Simulation summary

rigid-ion Morse (force field) gives ordered Zr0.5Ti0.5O2 (Pmn21, no. 31) a V/N of 19.3 Å³ per atom.

HSE06+D3(BJ) predicts that silver at the zinc position (site 2 of 3) in 6H-zinc(II) sulfide (P63mc, no. 186) (1 in every 18 substituted) (remark: doubtful) has a net μ_spin per cell of 0.000 Bohr magnetons and a maximum local spin moment of 0.000 Bohr magnetons.

DFT (PBE) gives a neutral vacant titanium site in TiTaSi4 (F222, no. 22) (simulation box of 36 atoms) a near-Fermi-level density of states (DOS, window half-width ≈ 0.4 eV) of 0.303 states/eV per atom.

DFT (PBEsol) predicts that a (010)-oriented surface of ordered Sn0.5Ge0.5O2 (Cmmm, no. 65) (13.1 Å thick film) has a mean nearest-neighbour (NN) spacing of 1.936 Å, a film thickness (nucleus to nucleus) of 12.47 Å and a shortest nearest-neighbor distance of 1.855 Å.

DFT (PBEsol) predicts that a (100)-oriented surface of chromium arsenide (Pnma, no. 62) (8.4 Å thick film) (remark: doubtful: the cells may differ in a second way, such as a distortion that only some of them made, so their differences needn't come from the stated change) has a near-Fermi-level density of states (DOS, window half-width ≈ 0.2 eV) of 0.668 states/eV per atom, a spin polarization near E_F of 42.63 % and a maximum local spin moment of 2.924 Bohr magnetons.

DFT (PBEsol) gives a (11-20)-oriented surface of ordered In0.5Ga0.5P0.5Sb0.5 (P3m1, no. 156) (6.3 Å thick film) a surface formation energy of 0.35 J/m^2.

r2SCAN meta-GGA predicts that bismuth at the hafnium position (site 2 of 2) in Hf2TiNbN4 (P2/m, no. 10) (1 in every 8 substituted) has a near-Fermi-level density of states (DOS, window half-width ≈ 0.4 eV) of 0.361 states/eV per atom.

HSE06 hybrid DFT predicts that a (100)-oriented surface of lanthanum copper oxyselenide (P4/nmm, no. 129) (8.0 Å thick film) has a theoretical band gap E_g of 2.35 eV. In the lab, bulk LaCuOSe (P4/nmm) shows a band gap of 2.8 eV (powder, diffuse reflectance absorption edge).

DFT (PBE) gives a neutral vacant zirconium site (next to 2 C and 4 N) in Zr3CN2 (P-1, no. 2) (simulation box of 24 atoms) a near-Fermi-level density of states (DOS, window half-width ≈ 0.4 eV) of 0.203 states/eV per atom.

BLYP+D3 predicts that potassium at the rubidium position in cubic rubidium cadmium trifluoride (1 in every 8 substituted) (remark: doubtful) has a substitutional energy of 0.15 eV.

r2SCAN meta-GGA predicts that the (001) surface of CdSb (Pbca) (4.4 Å film) has an electron affinity χ of 3.43 eV.

revPBE predicts that TiSi2O6 (C2, no. 5) (remark: doubtful: it includes the strain energy of another functional's geometry) has a ΔH_mix relative to SiO2 (P3121) and TiO2 (P3121) of 3.739 meV atom⁻¹.

SevenNet-0+D3(BJ) (machine-learned potential) gives W2MoS5Se (Cm, no. 8) a V/N of 17.7 Å³ per atom.

DFT (PBEsol) predicts that a (101)-oriented surface of SrNi2As2 (I4/mmm, no. 139) (7.6 Å thick film) has a mean nearest-neighbour (NN) spacing of 2.432 Å, a film thickness (nucleus to nucleus) of 6.737 Å and a shortest nearest-neighbor distance of 2.285 Å.

DFT (PBE) predicts that a (110)-oriented surface of ScTaGe4 (F222, no. 22) (6.7 Å thick film) has a mean nearest-neighbour (NN) spacing of 2.594 Å, a film thickness (nucleus to nucleus) of 6.293 Å and a shortest nearest-neighbor distance of 2.545 Å.

SevenNet-0 (machine-learned potential) gives a neutral vacant oxygen site (next to 1 Ga and 3 Sc) in ScGa3O6 (P-3m1, no. 164) (30-atom supercell, referenced to the pure elements) a formation energy of 5.22 eV.

DFT-LDA predicts that a (100)-oriented surface of Pb7S6Se (C2/m, no. 12) (8.6 Å thick film) has an electron affinity χ of 4.37 eV.

DFT-LDA gives the (0001) surface of Cu2HfP2 (P-3m1) (12.2 Å film) a work function φ of 4.80 eV.

HSE06 hybrid DFT gives ordered In0.5Ga0.5P0.5As0.5 (P1, no. 1) a theoretical largest gap near E_F of 1.017 eV and a theoretical HOMO-LUMO energy gap ΔE_HL of 1.017 eV.

DFT-LDA gives nitrogen at the oxygen position (site 1 of 2) in potassium peroxide (P-62m, no. 189) (1 in every 18 substituted) a net μ_spin per cell of 1 Bohr magnetons and a maximum local spin moment of 0.433 Bohr magnetons.

PET-OMAD-S (machine-learned potential) predicts that ordered Cd0.25Hg0.75Te (P-43m, no. 215) has a shear modulus (VRH average) of 9.73 GPa, a Young's modulus (Voigt–Reuss–Hill average) of 26.91 GPa, a ΔH_mix relative to HgTe (F-43m) and CdTe (F-43m) of 2.741 meV atom⁻¹, a Poisson's ratio (Hill) of 0.382, a polycrystalline P-wave velocity of 2.635 km s⁻¹ and an isotropic aggregate V_S of 1.150 km s⁻¹.

PBE+D3(BJ) predicts that a freestanding sheet of rhombohedral bismuth iodide (R-3, no. 148) (1 ML) has a hole effective mass m_h* harmonically averaged over directions of 1.602 m_0.

DFT (PBEsol) gives a (11-20)-oriented surface of ordered GaP0.5As0.5 (P3m1, no. 156) (3.9 Å thick film) an ionisation energy of 5.66 eV.

r2SCAN meta-GGA gives a neutral nickel interstitial in PdNiGe2 (Pmn21, no. 31) (simulation box of 32 atoms) a near-Fermi-level density of states (DOS, window half-width ≈ 0.4 eV) of 0.290 states/eV per atom.

PW91 predicts that a (10-10)-oriented surface of hexagonal close-packed ruthenium metal (14.0 Å thick film) has a work function φ of 4.62 eV. In the lab, it shows a work function of 4.6 eV (single crystal, (10-10) face, recommended from several methods).

r2SCAN+D3(BJ) gives a sheet of gray As (R-3m) (2 layers) an electron affinity χ of 4.05 eV.

rev-vdW-DF2 predicts that a sheet of ScGeSbTe4 (R3m) (1 layer) has a heat of formation of -0.27 eV atom⁻¹.

DFT (PBEsol) gives the (001) surface of ε-FeSi (P213) (13.3 Å film) (remark: doubtful) a mean nearest-neighbour (NN) spacing of 2.267 Å, a film thickness (nucleus to nucleus) of 11.73 Å and a shortest nearest-neighbor distance of 2.249 Å.

PET-OMat-S+D3(BJ) (machine-learned potential) gives a (001)-oriented surface of magnesia (Fm-3m, no. 225) (6.3 Å thick film) a surface formation energy of 1.36 J/m^2. As measured, it has a surface energy of 1.2 J/m² ((001) face, extrapolated to 0 K, cleavage or contact angle).

DFT (PBE) predicts that Pt8S4SbSe11 (P3m1, no. 156) has a near-Fermi-level density of states (DOS, window half-width ≈ 0.4 eV) of 0.266 states/eV per atom.

PET-OMat-S (machine-learned potential) gives Ca substituting for K in rhombohedral KNbO3 (R3m) (1 in 7) a substitutional energy of -1.86 eV.

PBE+D3(BJ) gives ordered Mg0.5Zn0.5Sn0.5Si0.5O3 (R3, no. 146) (remark: doubtful: it includes the strain energy of another functional's geometry) a heat of formation of -2.15 eV atom⁻¹.